At the BEEF-vdW level, tetragonal Sb2CrO2Te3 in I4/mmm (on the lattice of Sb2CrO2Se3) shows a calculated VBM–CBM gap of 0.00 eV.
At the r2SCAN level, CdMg4Se4Te in Imm2 shows a calculated VBM–CBM gap of 1.99 eV.
According to rev-vdW-DF2, orthorhombic V2TaSn in Cmcm (-2.25% biaxial strain in the (001) plane) has a calculated VBM–CBM gap of 0.00 eV.
According to vdW-DF-cx, Mg2CdHgZn2Te6 in P2 (-2.4% biaxial strain in the (001) plane) has a calculated VBM–CBM gap of 0.47 eV.
At the HSEsol+SOC level, trigonal Mo4S3SeTe4 in P3m1 shows a calculated VBM–CBM gap of 0.00 eV.
At the DD-RSH-CAM level, Sr2CdO3 in P-3m1 (on the lattice of Ca2CdO3) shows a calculated VBM–CBM gap of 5.53 eV.
According to HISS, tetragonal In2PBi in I-42d (remark: doubtful: the k-mesh, or the interpolation on it, may be too coarse) has a calculated VBM–CBM gap of 0.21 eV.
According to r2SCAN+SOC, AuCdAlS3 in Cm has a calculated VBM–CBM gap of 0.90 eV.
According to GW (G0W0 from r2SCAN), orthorhombic SrCa2SSe2 in Immm (-3.6% biaxial strain in the (001) plane, other dimensions held) has a calculated VBM–CBM gap of 3.41 eV.
According to RS-DDH, 4H-GaSe (+1% uniaxial strain along [11-20]) has a calculated VBM–CBM gap of 1.80 eV. Measurements on GaSe (P63mc) find a band gap of 3.5 eV (film, 1 layer, 77 K, scanning tunnelling spectroscopy).
At the vdW-DF2 level, Na3Ag3Sb2 in R-3m (-1% uniaxial strain along [0001]) shows a calculated VBM–CBM gap of 0.51 eV.
At the DD-PBE0 level, rhombohedral InAl3P2As2 in R3m (at 2 GPa) shows a calculated VBM–CBM gap of 1.90 eV.
According to HSE06, hexagonal BaHOBr in P63mc (on the lattice of SrHOBr) has a calculated VBM–CBM gap of 6.31 eV.
At the TASK level, orthorhombic HfZrB2 in Amm2 shows a calculated VBM–CBM gap of 0.00 eV.
According to HSE06, orthorhombic PdPt3S4 in Fmmm has a calculated VBM–CBM gap of 1.27 eV.
According to r2SCAN-L, rhombohedral Cu3AsSe3S in R3m has a calculated VBM–CBM gap of 0.00 eV.
According to r2SCAN+rVV10, monoclinic ZrGe2S5Te in Cm has a calculated VBM–CBM gap of 0.75 eV.
At the WC level, hexagonal Zr3IrRhNiAl3 in P-6 shows a calculated VBM–CBM gap of 0.00 eV.
According to r2SCAN+SOC, Sr3Ga2SnPb in Imm2 has a calculated VBM–CBM gap of 0.00 eV.
According to mBEEF, rhombohedral Ga2Al2P3Sb in R3m has a calculated VBM–CBM gap of 0.49 eV.
According to LDA, KLu2NbO6 in R3 has a calculated VBM–CBM gap of 3.53 eV.
At the HSE06 level, monoclinic KZrNO5 in C2/c shows a calculated VBM–CBM gap of 4.50 eV.
At the PBE0-1/3 level, monoclinic Ga3AlPN3 in Pm shows a calculated VBM–CBM gap of 2.08 eV.
At the HISS level, orthorhombic WMoRu3Ir3 in Amm2 shows a calculated VBM–CBM gap of 0.00 eV.